Computed values

[SCAN+rVV10] titanium nitride bromide [R-3m]: cell volume per atom = 16.1 A^3/atom; vs expt.: TiNBr (Pmmn): volume 18.26 Å³/atom (diffraction)
[DFT-LDA] MoPbO4 [P213] (remark: doubtful: it includes the strain energy of another functional's geometry): E_form = -2.04 eV atom⁻¹; vs expt.: MoPbO4 (I41/a): formation enthalpy -1052 kJ/mol (solution calorimetry)
[HSE06 hybrid DFT] Ba2AgAuAs2 [P-6m2]: theoretical energy gap = 0.00 eV
[DFT (PBEsol)] Pb2SnSSe2 [P-3m1], +2% biaxial strain parallel to (10-10), zero out-of-plane strain: theoretical energy gap = 0.00 eV
[MACE-MPA-0 (machine-learned potential)] CaZr2TeO8 [Cmmm]: frequency of the lowest Γ-point optical mode (negative values denote imaginary frequencies) = 93.35 1/cm
[r2SCAN meta-GGA] Ti2NiPtGe2 [P-4m2]: G_Hill = 77.95 GPa, modulus of elasticity (Hill average) = 201.5 GPa, max. Γ phonon freq. (computed cell) = 308.7 1/cm, formation energy referenced to the F-43m phases of TiPtGe and TiNiGe = 21.62 meV per atom, Poisson's ratio (Hill) = 0.293, v_L (polycrystal) = 5.611 km/s
[HLE17] ordered ZnS0.25Te0.75 [P3m1]: hole effective mass (harmonic mean over directions) = 0.355 m_e
[HSE06 hybrid DFT] rock-salt indium monoselenide [Fm-3m], +1% [001] uniaxial strain (remark: without LO-TO splitting): ω_max(Γ) = 93 1/cm; vs expt.: unstrained InSe (gamma (layered), R3m): highest zone-centre phonon 227 cm⁻¹ (Raman)